Al2GaNP2 in Imm2, orthorhombic
functional: r2SCAN0
calculated smallest direct gap: 2.350 eV

NaNbF6 (sodium hexafluoroniobate) in Fm-3m, cubic
functional: evGW0@PBEsol
calculated smallest direct gap: 11.43 eV

CH4 (methane) in I-43m, cubic, under 1.5 GPa
functional: HSE06+D3
calculated smallest direct gap: 9.795 eV

SiSn in P63mc, hexagonal, ε_biax = -1% in the (0001) plane
functional: HSE
calculated smallest direct gap: 1.124 eV
energy relative to the unstrained cell: 2.667 meV/atom
mean in-plane stress, positive in tension: -1.603 GPa

SnC2N2S2 in P-1, triclinic
functional: LDA
calculated smallest direct gap: 2.330 eV
measured: optical gap = 3.37 eV (powder, diffuse reflectance)

α-quartz GeO2 in P3121, +1.6% uniaxial strain along [1-100]
functional: LAK
calculated smallest direct gap: 4.314 eV
measured: unstrained GeO2 (hexagonal, quartz type, P3121): band gap = 6.6 eV

Ag2HgGeS2Te2 in C2
functional: HSE
calculated smallest direct gap: 0.739 eV

Tl3SeCl in C2/m, monoclinic
functional: HSE
calculated smallest direct gap: 1.525 eV

BiCa2Cl in R-3m, rhombohedral
functional: HSE
calculated smallest direct gap: 1.045 eV

Bi3Tl3Se2STe3 in Cm
functional: sX-LDA
calculated smallest direct gap: 0.423 eV
hole mass (harmonic mean over directions): 0.136 m_e

Pb4SeTe3 in P4/mmm, tetragonal, ε_biax = +1.5% in the (110) plane
functional: HSE
calculated smallest direct gap: 0.810 eV
energy relative to the unstrained cell: 5.358 meV/atom
mean in-plane stress, positive in tension: 1.643 GPa

Be4Hg2S3Se3 in P3m1, trigonal
functional: evGW0@PBEsol
calculated smallest direct gap: 1.998 eV

Rb4SeTe in P4/mmm, tetragonal
functional: evGW@r2SCAN
calculated smallest direct gap: 4.067 eV

Hg2Br3I in Cm, monoclinic, under 2 GPa
functional: DD-r2SCANH
calculated smallest direct gap: 3.156 eV

InScN2 in R-3m, rhombohedral, under 4 GPa
functional: LDA (VWN)
calculated smallest direct gap: 2.751 eV

BiTa2Li3O9 in P-3m1, trigonal
functional: HSE
calculated smallest direct gap: 3.898 eV

In3Al2P4Bi in R3m
functional: r²SCAN
remark: doubtful: the gap is so narrow that the bands may be crossed or inverted
calculated smallest direct gap: 0.092 eV

K3LuBr6 in C2/m
functional: HSE
calculated smallest direct gap: 5.593 eV

SnSSe in I212121, orthorhombic
functional: HSE
calculated smallest direct gap: 2.580 eV

Cs2LaBiTe4 in P2/m
functional: TPSSh
calculated smallest direct gap: 2.163 eV

ZrGe2O6 in Cm, monoclinic
functional: r2SCANh
calculated smallest direct gap: 5.342 eV

BiAlCsH in P3m1, trigonal
functional: GGA-PBEsol
calculated smallest direct gap: 0.617 eV

AlScCl6 in C2, monoclinic
functional: HSE06+D3
calculated smallest direct gap: 5.451 eV

ZnTa2O6 (zinc tantalate) in C2/m, monoclinic, constrained to the CdTa2O6 lattice
functional: AM05
calculated smallest direct gap: 3.993 eV
measured: unstrained ZnTa2O6 (Pbcn): band gap = 4.36 eV